LaZn (Pm-3m), at 4 GPa | DFT-r2SCAN | V/N: 24.6 Å³/atom [expt.: LaZn (Pm-3m) at ambient pressure: volume 26.37 Å³/atom (diffraction)]